First-principles data

Q: What does rev-vdW-DF2 give for alpha-GeTe (R3m)?
A: The total energy with respect to the NaCl-type structure is -18.13 meV atom⁻¹.

Task: estimate the rev-vdW-DF2 result for filled skutterudite Ru4LaP12 (ε_[001] = +0.5%, uniaxial).
Answer: density of states N(E) averaged over approximately E_F ± 0.4 eV 0.209 states/eV per atom

Q: What does GGA-PBEsol give for zinc-blende MgSe (F-43m) (remark: without LO-TO splitting)?
A: The highest Γ-point phonon frequency is 271 cm⁻¹.

Q: What does DFT-LDA give for Ga7N3As3Bi (R3m, no. 160)?
A: The formation enthalpy is -0.12 eV/atom.

Task: estimate the PET-MAD-S 1.6 (machine-learned potential) result for CdLi3Na3Br8 (C2/m, no. 12).
Answer: average volume per atom 25.2 Å³/atom

Q: What does HSE06@PBE give for PbSn2SeTe2 (P3m1, no. 156) (remark: doubtful: the step to a band edge, which was taken from another method's bands, may not hold here)?
A: The calculated minimum direct band gap is 0.228 eV.

Q: What does HSE06@PBE give for TlGeI3 (R3m)?
A: The calculated minimum direct band gap is 1.304 eV.

Task: estimate the PET-MAD-S 1.6+D3(BJ) (machine-learned potential) result for Sb2Te3 (antimony telluride) (Pnma, no. 62) (remark: without LO-TO splitting).
Answer: highest Γ-point phonon frequency 177 cm⁻¹
In the lab, Sb2Te3 (rhombohedral, R-3m) shows a highest zone-centre phonon of 165 cm⁻¹ (Raman spectroscopy).

Task: estimate the GGA-PBEsol result for ordered Hf0.5Ti0.5N (P-6m2, no. 187).
Answer: formation enthalpy -1.79 eV/atom

Task: estimate the GGA-PBE result for VHfN2 (P-6m2, no. 187).
Answer: unit cell dimension a 2.969 Å, c 5.361 Å, mass per unit volume 10.45 g/cm3 and mean nearest-neighbour (NN) spacing 2.147 Å

Q: What does PET-OMAD-S (machine-learned potential) give for Ag4LaCaGe4 (C2/m, no. 12)?
A: The isotropic shear modulus μ (Hill approximation) is 34.90 GPa and the Hill-averaged Young's modulus is 91.26 GPa.

Task: estimate the GGA-PBEsol result for Si4CGe3 (Amm2, no. 38) (ε_[010] = +0.5%, uniaxial).
Answer: density of states N(E) averaged over approximately E_F ± 0.2 eV 0.126 states/eV per atom, strain energy 0.245 meV atom⁻¹ and uniaxial stress (tension positive) 0.810 GPa